Calculated properties

Formula	Symmetry	Case	Theory	Result	measured
monoclinic CdPbSSe	Cm	-	AM05	calculated lowest direct bandgap 1.253 eV	-
orthorhombic Al2Se3	Pna21	uniaxial strain ∥ [100]: -0.8%	DFT (r2SCAN)	directionally averaged hole effective mass (harmonic mean) 0.404 m₀; E_strained − E_unstrained 0.441 meV per atom; applied uniaxial stress (σ > 0 for tension) -0.734 GPa	-
tetragonal NbP	I41md	-	DFT (PBEsol)	GH 115.4 GPa; isotropic Young's modulus in the Voigt–Reuss–Hill (VRH) scheme 291.0 GPa; second-order elastic constant C11 347.7 GPa; second-order elastic constant C12 166.9 GPa; second-order elastic constant C13 134.2 GPa; second-order elastic constant C33 279.6 GPa	C11 = 350 GPa (tetragonal non-centrosymmetric, single crystal, 77 K, ultrasound pulse-echo), C33 = 280 GPa (tetragonal, 1.8 K, ultrasound pulse-echo with density)
rhombohedral CsGdS2	R-3m	-	PBEsol+SOC	magnetic moment 1.74 μ_B/atom	-
HfTiIr6	Fm-3m	-	SevenNet-0 (machine-learned potential)	enthalpy of formation -0.75 eV atom⁻¹	-
cubic Cl3CsPb	Pm-3m	-3% biaxial (001) strain at constant perpendicular cell length	GW (G0W0@LDA)	calculated lowest direct bandgap 2.596 eV	-
trigonal Al3Pt2	P-3m1	[0001]–[1-100] shear strain: +1.5%	TM	DOS near EF (about ±0.2 eV) 0.174 states/eV per atom; E_strained − E_unstrained 0.910 meV per atom; shear stress 1.230 GPa	-
orthorhombic Al3Co4Ge	Pmmm	uniaxial strain ∥ [001]: -2%	PBEsol+DMFT	calculated energy gap 0.00 eV	-
monoclinic AsBIn2P2	Cm	-	hybrid DFT (HSE06)	enthalpy of formation -0.10 eV atom⁻¹	-
tetragonal BaLaPt	P4/nmm	-	DFT (PBEsol)	bulk modulus B 40 GPa	-
trigonal MnTe2	P-3m1	-	DFT (LDA)	DOS near EF (about ±0.2 eV) 0.690 states/eV per atom; Fermi-surface average of vF 3.836 10⁵ m/s; spin polarization near the Fermi level 4.55 %; maximum site-projected spin moment 3.193 μB	MnTe2 (pyrite, Pa-3): ordered moment = 5 μB (for Mn)
triclinic AlCl5H2	P1	-	HSE06+D3	calculated density 1.670 g/cm^3; mean nearest-neighbour distance 1.681 Å; unit cell dimension a 5.296 Å; cell length b 6.613 Å; lattice constant c 6.746 Å; mean Al-site bond distance (CN = 4) 2.164 Å	-